{"compound": "rhombohedral La2Ni3Zn14", "space_group": "R-3m, No. 166", "method": "r²SCAN", "crystallographic density Dx [g/cm³]": 7.74, "energy relative to competing phases [meV atom⁻¹]": -16, "atomisation energy per atom [eV per atom]": 2.56, "DOS at EF [per eV per atom]": 0.43}
{"compound": "anti-Ruddlesden-Popper Ca4Sb2O", "method": "r²SCAN", "calculated minimum direct band gap [eV]": 1.54}
{"compound": "Cs2Be2O3", "space_group": "R-3m", "method": "r2SCAN+rVV10", "crystallographic density Dx [g/cm³]": 4.28, "atomisation energy per atom [eV per atom]": 4.85}
{"compound": "orthorhombic CsAuSe", "space_group": "Cmcm, No. 63", "method": "derived from G₀W₀@HSE06", "G₀W₀ quasiparticle gap opening relative to HSE06 [eV]": 0.94}
{"compound": "orthorhombic dirubidium peroxide", "space_group": "Immm, No. 71", "system": "gap: G0W0, wavelength: 589, thickness: 500", "method": "r2SCAN+rVV10 with independent particles and G0W0's gap, where absorption reaches 1 per μm", "remark": "by direct transitions alone, 0.44 eV above the indirect gap", "optical absorption edge taken at α = 1 μm⁻¹ [eV]": 4.98}
{"compound": "tetragonal Cu2BeO3", "space_group": "I-4m2, No. 119", "method": "r²SCAN", "crystallographic density Dx [g/cm³]": 5.46, "energy relative to competing phases [meV atom⁻¹]": 28, "atomisation energy per atom [eV per atom]": 4.82}
{"compound": "AlP", "space_group": "Pm-3n", "experiment": "AlP (F-43m): cohesive energy = 197.6 kcal/mol, or 4.284 eV per atom (atomization energy per formula unit); AlP (zincblende, F-43m): density = 2.42 g/cm³ (298 K)", "method": "r²SCAN", "crystallographic density Dx [g/cm³]": 1.90, "atomisation energy per atom [eV per atom]": 4.04}
{"compound": "CsCu2Br3", "space_group": "Cmcm", "method": "PBE", "formation enthalpy [eV per atom]": -0.80}
{"compound": "cubic VIr3", "space_group": "Pm-3m, No. 221", "method": "r²SCAN", "bulk modulus B0 [GPa]": 349}
{"compound": "rhombohedral SrCdSe2", "space_group": "R-3m, No. 166", "method": "r2SCANh", "total magnetic moment per atom [μ_B/atom]": 0.00}
{"compound": "LiThNF2", "space_group": "I41/amd", "method": "HSE06", "calculated energy band gap [eV]": 3.86}
{"compound": "orthorhombic PdBF5", "space_group": "Imm2, No. 44", "method": "r²SCAN", "crystallographic density Dx [g/cm³]": 3.76, "energy relative to competing phases [meV atom⁻¹]": 86, "atomisation energy per atom [eV per atom]": 4.34}
{"compound": "tetragonal ZnMnSe2", "space_group": "I-42d, No. 122", "method": "r2SCAN+rVV10", "cell volume per atom [A^3/atom]": 23.5}
{"compound": "orthorhombic Sc3TiCu2Si3", "space_group": "Amm2, No. 38", "method": "r²SCAN", "bulk modulus B0 [GPa]": 113}
{"compound": "D022 VPt3", "experiment": "saturation moment per atom = 0.025 μB (4.2 K, high-field magnetization to 150 kOe)", "method": "r²SCAN", "total magnetic moment per atom [μ_B/atom]": 0.00}
{"compound": "Tl2CdTe2", "space_group": "Ibam", "method": "r2SCAN+rVV10", "total magnetic moment per atom [μ_B/atom]": 0.00}
{"compound": "monoclinic sodium sulfhydrate", "space_group": "P21/m, No. 11", "experiment": "NaHS (R-3m): density = 1.79 g/cm³ (given as specific gravity)", "method": "PBE", "crystallographic density Dx [g/cm³]": 1.76, "energy relative to competing phases [meV atom⁻¹]": 21, "atomisation energy per atom [eV per atom]": 2.82}
{"compound": "NbO(PO4)", "space_group": "P4/n", "experiment": "volume = 11.97 Å³/atom (diffraction)", "method": "r2SCAN+U", "cell volume per atom [A^3/atom]": 12.1}
{"compound": "K2NiF4-type dipotassium tetrafluorozincate", "method": "HSE06", "formation enthalpy [eV per atom]": -2.74}
{"compound": "orthorhombic Bi2TeS2", "space_group": "Immm, No. 71", "method": "HSE06", "calculated minimum direct band gap [eV]": 1.32}
{"compound": "ellisite (Tl3AsS3)", "space_group": "R3m", "experiment": "density = 7.1 g/cm³ (ellisite, synthetic)", "method": "r²SCAN", "crystallographic density Dx [g/cm³]": 6.72, "energy relative to competing phases [meV atom⁻¹]": 6, "atomisation energy per atom [eV per atom]": 2.97}
{"compound": "SrCeN2", "space_group": "Pmmn", "method": "r²SCAN", "formation enthalpy [eV per atom]": -1.38}
{"compound": "clinopyroxene NaInGe2O6", "method": "HSE06", "calculated energy band gap [eV]": 4.37}
{"compound": "LiSr2NI2", "space_group": "P-3m1", "method": "r²SCAN", "total magnetic moment per atom [μ_B/atom]": 0.00}